{"formula": "Al2InN4Sc", "sg": "I-4, no. 82", "xc": "MACE-MPA-0 (machine-learned potential)", "shear modulus (Hill average) [GPa]": 67.50, "Young's modulus (Hill average) [GPa]": 176.9, "elastic constant C11 [GPa]": 211.6, "elastic constant C12 [GPa]": 127.5, "elastic constant C13 [GPa]": 132.7, "elastic constant C33 [GPa]": 192.0}
{"formula": "CrNaNbS4", "sg": "P2/m, no. 10", "xc": "GGA-PBE", "net magnetic moment [μB/atom]": 0.36}
{"formula": "B2 TiRu", "sg": "Pm-3m", "xc": "AM05", "calculated band gap [eV]": 0.00, "experiment": "band gap 0 eV (B2, a metal, no gap)"}
{"formula": "Co", "sg": "Fm-3m", "case": "spins alternating (001) planes", "xc": "GGA-PBE", "density of states within about 0.4 eV of the Fermi level [states/eV per atom]": 2.130, "largest spin moment on one atom [μB]": 0.000, "experiment": "Co (cubic close-packed (fcc), nanocrystalline, Fm-3m): ordered moment 1.8 μB (film, 21.6 nm, for Co, 300 K, SQUID magnetometry)"}
{"formula": "Cl2La2P2Sr", "sg": "Cc, no. 9", "xc": "GGA-PBEsol", "mean electron effective mass [m_e]": 1.38}
{"formula": "BaGa2", "sg": "P4/nmm, no. 129", "xc": "PET-OMAD-S (machine-learned potential)", "lowest optical phonon at the zone centre (negative if imaginary) [cm⁻¹]": 64.13}
{"formula": "O3SrTi", "sg": "P63/mmc, no. 194", "xc": "GGA-PBE", "hole mass (harmonic mean over directions) [m_e]": 1.493}
{"formula": "ordered In0.5Al0.5P", "sg": "P-4m2, no. 115", "case": "biaxially strained by +1% in the (001) plane", "xc": "B3PW91", "calculated band gap [eV]": 2.75, "experiment": "In0.5Al0.5P (zincblende random alloy, F-43m): smallest direct gap 2.6 eV (film, low-temperature optical absorption)"}
{"formula": "PbSi", "sg": "I-4m2, no. 119", "xc": "SevenNet-l3i5 (machine-learned potential)", "volume [Å³/atom]": 25.6}
{"formula": "Al2O6PbSn", "sg": "Fm-3m, no. 225", "xc": "GGA-PBEsol", "density of states within about 0.2 eV of the Fermi level [states/eV per atom]": 0.462}
{"formula": "Se5TeZr3", "sg": "P3m1, no. 156", "xc": "LDA", "remark": "doubtful: it includes the strain energy of another functional's geometry", "formation energy [eV/atom]": -1.25}
{"formula": "HfCoGe2Si2", "sg": "R3m", "xc": "PW91", "volume [Å³/atom]": 16.7}
{"formula": "ordered Ga0.75Al0.25Sb", "sg": "Pmm2, no. 25", "case": "+1.5% [010] uniaxial strain", "xc": "GGA-PBEsol", "lattice constant a [Å]": 4.337, "lattice constant b [Å]": 8.808, "lattice constant c [Å]": 6.064, "density [g/cm³]": 5.184, "mean distance to the nearest neighbour [Å]": 2.654, "shortest distance from Sb to its first shell of neighbours [Å]": 2.650}
{"formula": "BaPbF4", "sg": "R-3m", "xc": "SevenNet-l3i5 (machine-learned potential)", "lowest optical phonon at the zone centre (negative if imaginary) [cm⁻¹]": 29.32}
{"formula": "PbSSeZn", "sg": "R3m, no. 160", "xc": "GGA-PBEsol", "volume [Å³/atom]": 21.8}
{"formula": "trigonal Se", "sg": "P3221, no. 154", "case": "P = 1.5 GPa", "xc": "RPBE+D3", "volume [Å³/atom]": 25.1, "experiment": "Se (P3121) at ambient pressure: volume 27.26 Å³/atom (diffraction)"}
{"formula": "N2SrZr", "sg": "R-3m, no. 166", "xc": "PET-OMat-S (machine-learned potential)", "volume [Å³/atom]": 14.7}
{"formula": "Cd3Ni3Te4", "sg": "Pm, no. 6", "xc": "PET-OMat-S (machine-learned potential)", "formation energy [eV/atom]": -0.14}
{"formula": "AsCNbW", "sg": "Pmma, no. 51", "xc": "GGA-PBEsol", "formation energy [eV/atom]": -0.09}
{"formula": "rock-salt HfN", "case": "biaxially strained by +1% in the (001) plane", "xc": "WC", "calculated band gap [eV]": 0.00, "experiment": "unstrained HfN (Fm-3m): band gap 0 eV (a metal, no gap)"}
{"formula": "tetragonal Si2W", "sg": "I4/mmm, no. 139", "case": "(001) biaxial strain, ε_∥ = -1.5%, ε_⊥ = 0", "xc": "GGA-PBEsol", "remark": "without LO-TO splitting", "highest zone-center phonon frequency [cm-1]": 451, "experiment": "Si2W (I4/mmm): highest zone-centre phonon 450 cm⁻¹ (film, Raman scattering)"}
{"formula": "CoNi2RuSi4Zr2", "sg": "C222, no. 21", "xc": "GGA-PBE", "density of states within about 0.2 eV of the Fermi level [states/eV per atom]": 0.501, "spin polarisation near the Fermi level [%]": -10.08, "largest spin moment on one atom [μB]": 0.498}
{"formula": "MoS6W2", "case": "2D sheet, in-plane uniaxial ε = +0.8%, ⊥ shortest lattice translation", "xc": "GGA-PBEsol", "transverse strain in the plane [%]": -0.167}
{"formula": "Cd2TiSnO6", "sg": "R3", "case": "+2% biaxial strain in the (0001) plane", "xc": "HSE06", "calculated band gap [eV]": 3.58}
{"formula": "ordered InTe0.5S0.5", "sg": "Cm, no. 8", "xc": "PET-MAD-S 1.6 (machine-learned potential)", "transverse speed of sound in a polycrystal [km/s]": 1.715, "elastic Debye temperature [K]": 183.9}
{"formula": "AsB", "sg": "P63/mmc, no. 194", "case": "biaxially strained by -0.5% in the (0001) plane", "xc": "r2SCAN+rVV10", "strain normal to the (0001) plane [%]": -0.030}
{"formula": "ordered Sb2Se0.5S0.5", "sg": "P-3m1, no. 164", "case": "in the unit cell of Bi4SeS", "xc": "PBE+D3(BJ)", "remark": "doubtful", "density of states within about 0.4 eV of the Fermi level [states/eV per atom]": 0.459}
{"formula": "ordered HgS0.5Se0.5", "sg": "P1, no. 1", "xc": "Stillinger-Weber (force field)", "volume [Å³/atom]": 26.6}
{"formula": "Ge2HfO8Zr", "sg": "Cm, no. 8", "xc": "GGA-PBEsol", "bulk modulus [GPa]": 181}
{"formula": "Ta3VO10", "sg": "Amm2", "xc": "WC", "remark": "doubtful: it includes the strain energy of another functional's geometry", "formation energy [eV/atom]": -2.61}
{"formula": "Co2CuNi2", "sg": "R3m, no. 160", "case": "biaxially strained by -0.75% in the (0001) plane", "xc": "GGA-PBEsol", "density of states within about 0.2 eV of the Fermi level [states/eV per atom]": 1.021, "spin polarisation near the Fermi level [%]": -67.13, "largest spin moment on one atom [μB]": 1.575}
{"formula": "N2TiV", "sg": "Pmm2, no. 25", "xc": "LAK", "density of states within about 0.2 eV of the Fermi level [states/eV per atom]": 0.777, "mean Fermi velocity [10⁵ m/s]": 2.097}